Compound	Space group	System	experiment	Method	Remark	Result
WMn	Cmmm	(010) surface, 12.8 Å film	-	PBEsol	-	electronic density of states near the Fermi level (within about 0.2 eV) 0.991 states/eV per atom; DOS spin polarization near E_F 26.76 %; largest single-site spin moment (m_max) 1.784 Bohr magnetons
CsMnP	P4/nmm, tetragonal	-	ordered moment 3.55 μB (powder, for Mn, 5 K, neutron diffraction)	LDA	-	electronic density of states near the Fermi level (within about 0.2 eV) 0.966 states/eV per atom; DOS spin polarization near E_F -53.21 %; largest single-site spin moment (m_max) 1.527 Bohr magnetons
AuCuSn2	Pnnm, orthorhombic	(001)-oriented surface, 6.4 Å thin film	-	LDA	-	electronic density of states near the Fermi level (within about 0.2 eV) 0.659 states/eV per atom
FeCo4	C2/m	-	-	LDA	-	electronic density of states near the Fermi level (within about 0.2 eV) 0.963 states/eV per atom; DOS spin polarization near E_F -69.50 %; largest single-site spin moment (m_max) 2.620 Bohr magnetons
TaAsP	C2/m	(010) surface, 8.3 Å film	-	PBEsol	-	electronic density of states near the Fermi level (within about 0.2 eV) 0.393 states/eV per atom
NiPdSi2	P2_1/m, monoclinic	(010)-oriented surface, 10.2 Å thin film	-	PBEsol	-	electronic density of states near the Fermi level (within about 0.2 eV) 0.374 states/eV per atom
2H-S2Ta	P6_3/mmc, hexagonal	2D form, 3-layer	-	LDA	-	electronic density of states near the Fermi level (within about 0.2 eV) 0.753 states/eV per atom
CoIr	P6_3/mmc, hexagonal	(10-10)-oriented surface, 4.6 Å thin film	-	PBE	not the ground state; doubtful	electronic density of states near the Fermi level (within about 0.2 eV) 1.517 states/eV per atom